Calculated properties

## LiFe3Co2O8 (R3m)
PBE+U results
max. atomic spin moment m_s: 4.220 μ_B

## CrTaN2 (R-3m)
PET-OMat-S (machine-learned potential) results
volume: 9.7 Å³ per atom

## NaAlSi (P4/nmm), +1.5% strain applied along the [001] axis
LDA results
DOS near E_F (about ±0.2 eV): 0.150 states/eV per atom
ΔE vs. the undeformed cell: 0.943 meV/atom
σ_uniaxial (tensile > 0): 0.921 GPa

## Hf3CN2 (Immm)
PBE results
density: 13.31 g/cm³
mean nearest-neighbour (NN) spacing: 2.276 Å
cell length a: 3.237 Å
unit-cell edge length b: 4.564 Å
lattice constant c: 9.718 Å
average distance from the Hf site to its 6 nearest neighbors: 2.287 Å

## HfSn3S5Se3 (Pm)
MACE-MPA-0+D3(BJ) (machine-learned potential) results
volume: 23.2 Å³ per atom

## Ga2B2N3As (P-6m2)
r2SCAN results
calculated E_gap: 0.89 eV

## CoPtAl2 (P4/mmm)
PBE results
DOS near E_F (about ±0.2 eV): 0.347 states/eV per atom
avg. Fermi velocity v_F: 6.434 10⁵ m/s
degree of spin polarisation around E_F: 20.51 %
max. atomic spin moment m_s: 0.795 μ_B

## PbFCl-type SrFCl, +3% [100] uniaxial strain, lateral dimensions fixed
PBEsol results
min. optical phonon freq. at Γ (imag. as negative): 99.29 cm-1
average high-frequency dielectric constant: 2.954
directionally averaged long-wavelength refractive index: 1.719
measured: unstrained SrFCl (P4/nmm): electronic permittivity 2.71 (in the basal plane), refractive index 1.651 (at 589 nm, middle principal value)